{"compound": "Sr2YWO6", "space_group": "P21/c", "method": "r2SCAN meta-GGA", "mass density [g cm⁻³]": 6.49, "formation energy ΔEcp relative to the most competing phases [meV atom⁻¹]": 47, "E_coh [eV atom⁻¹]": 6.38}
{"compound": "RuCoF8", "space_group": "P-1, no. 2", "system": "pH: 7", "method": "a Pourbaix diagram (r2SCAN, with tabulated energies of ions and oxides)", "energy above the Pourbaix hull at pH = 7 and E = 1.23 V [eV atom⁻¹]": 0.90, "proportion of atoms other than O and H forming aqueous or gaseous species at 1.23 V and pH 7 [%]": 80, "volume ratio of oxygen-containing solid products to the parent phase at pH 7 and 1.23 V": 0.5}
{"compound": "TiAlMgGdO6", "space_group": "Pc, no. 7", "method": "r2SCAN+U", "remark": "the magnetic order is undecided", "net spin moment [μB/atom]": 0.70}
{"compound": "AlInSi2O6", "space_group": "Cc, no. 9", "method": "r2SCAN meta-GGA", "mass density [g cm⁻³]": 2.76, "formation energy ΔEcp relative to the most competing phases [meV atom⁻¹]": 63, "E_coh [eV atom⁻¹]": 5.97}
{"compound": "GaPd2Dy", "space_group": "Pnma, no. 62", "method": "DFT (PBE)", "mass density [g cm⁻³]": 9.97, "formation energy ΔEcp relative to the most competing phases [meV atom⁻¹]": -39, "DOS at the Fermi level [per eV per atom]": 0.58}
{"compound": "W2Ti3O11Cl2", "space_group": "P1, no. 1", "method": "r2SCAN+rVV10", "net spin moment [μB/atom]": 0.00}
{"compound": "bismuth oxyfluoride", "space_group": "P4/nmm, no. 129", "method": "HSE06 hybrid DFT", "calculated band-gap energy [eV]": 3.27, "experiment": "band gap = 3.4 eV"}
{"compound": "Fe2SrS4", "space_group": "I422, no. 97", "method": "r2SCAN meta-GGA", "net spin moment [μB/atom]": 0.00}
{"compound": "CsAuS", "space_group": "Cmcm", "method": "r2SCAN+rVV10", "calculated min. direct gap [eV]": 2.31}
{"compound": "Na2CdSnSe4", "space_group": "I-4", "method": "r2SCAN+rVV10", "volume per atom [Å³/atom]": 29.5}
{"compound": "AlNi6Ta", "space_group": "P63/mmc, no. 194", "method": "r2SCAN meta-GGA", "volume per atom [Å³/atom]": 11.4}
{"compound": "RuFeCl6", "space_group": "P312, no. 149", "method": "r2SCAN+U", "net spin moment [μB/atom]": 0.00}
{"compound": "Co2Cs2O5", "space_group": "R-3, no. 148", "method": "r2SCAN meta-GGA", "net spin moment [μB/atom]": 0.00}
{"compound": "VAlN2", "space_group": "P63/mmc, no. 194", "method": "r2SCAN meta-GGA", "heat of formation [eV atom⁻¹]": -1.37}
{"compound": "Cd3ZnS4", "space_group": "P-43m", "method": "r2SCANh", "calculated min. direct gap [eV]": 2.35, "mass density [g cm⁻³]": 4.65, "formation energy ΔEcp relative to the most competing phases [meV atom⁻¹]": 14}
{"compound": "Li2V5O12", "space_group": "P1", "method": "r2SCAN+U", "heat of formation [eV atom⁻¹]": -2.39}
{"compound": "AgMgAc2", "space_group": "Fm-3m, no. 225", "method": "r2SCAN meta-GGA", "volume per atom [Å³/atom]": 33.2}
{"compound": "Zr2SBr2", "space_group": "R-3m", "method": "r2SCAN+D3", "volume per atom [Å³/atom]": 23.0}
{"compound": "ReNbB", "space_group": "Cmcm, no. 63", "method": "r2SCAN meta-GGA", "mass density [g cm⁻³]": 12.87, "formation energy ΔEcp relative to the most competing phases [meV atom⁻¹]": 84, "E_coh [eV atom⁻¹]": 7.25, "DOS at the Fermi level [per eV per atom]": 0.56}
{"compound": "cotunnite-type ZrO2", "space_group": "Pnma", "method": "r2SCANh", "volume per atom [Å³/atom]": 10.0, "experiment": "ZrO2 (P21/c): volume = 11.74 Å³/atom (diffraction)"}
{"compound": "Eu7O5(OH)4", "space_group": "R-3m", "method": "DFT (PBE)", "site magnetic moment (max.) [μB]": 6.65, "magnetization [T]": 1.98, "magnitude of the spin polarisation P at the Fermi energy [%]": 92, "energy advantage of parallel spin alignment over the best alternative arrangement [meV per magnetic atom]": 0.0}
{"compound": "strontium thiocyanate", "space_group": "C2/c, no. 15", "method": "r2SCAN meta-GGA", "net spin moment [μB/atom]": 0.00}
{"compound": "sodium tetrathiostannate", "space_group": "P-421c, no. 114", "method": "r2SCANh", "volume per atom [Å³/atom]": 23.6}
{"compound": "potassium disilicate", "space_group": "I213, no. 199", "method": "r2SCAN meta-GGA", "net spin moment [μB/atom]": 0.00}
{"compound": "LuNd4Li5Se2S8", "space_group": "R-3m, no. 166", "method": "r2SCAN meta-GGA", "compression modulus [GPa]": 46}
{"compound": "AlCrO4H2", "space_group": "Pmc21, no. 26", "method": "DFT (PBE)", "net spin moment [μB/atom]": 0.00}
{"compound": "PdBrCl", "space_group": "P21/m, no. 11", "method": "r2SCAN+rVV10", "mass density [g cm⁻³]": 4.96, "formation energy ΔEcp relative to the most competing phases [meV atom⁻¹]": 41, "E_coh [eV atom⁻¹]": 2.93}
{"compound": "Ta2Fe2Mn3O12", "space_group": "P1, no. 1", "method": "r2SCAN meta-GGA", "mass density [g cm⁻³]": 6.50, "formation energy ΔEcp relative to the most competing phases [meV atom⁻¹]": 69, "E_coh [eV atom⁻¹]": 5.92}
{"compound": "Co2CsO4", "space_group": "I4/mmm, no. 139", "method": "r2SCAN+U", "mass density [g cm⁻³]": 4.69, "DOS at the Fermi level [per eV per atom]": 0.537}
{"compound": "Fe3MnBaO7", "space_group": "Cc, no. 9", "method": "r2SCAN+U", "mass density [g cm⁻³]": 4.90, "formation energy ΔEcp relative to the most competing phases [meV atom⁻¹]": 11}
{"compound": "CsK2Sb", "space_group": "Fm-3m", "method": "HSEsol", "calculated band-gap energy [eV]": 1.71, "experiment": "band gap = 1.0 eV"}
{"compound": "MoMnBr4", "space_group": "P-42c, no. 112", "method": "r2SCAN+U+rVV10", "net spin moment [μB/atom]": 0.00}